Task: estimate the r2SCAN result for Ga2Sc2Mg (P4/mbm).
Answer: volume 19.9 Å³ per atom
Measurements on it find a volume of 20.07 Å³/atom (293 K, diffraction).

Task: estimate the EAM (force field) result for Cu4Ni (C2/m).
Answer: volume 11.7 Å³ per atom

Q: What does PBEsol give for MoCrW2O12 (P4)?
A: The volume is 13.0 Å³ per atom.

Q: What does PET-OMat-S (machine-learned potential) give for Sc3Li (Pm-3m)?
A: The volume is 23.4 Å³ per atom.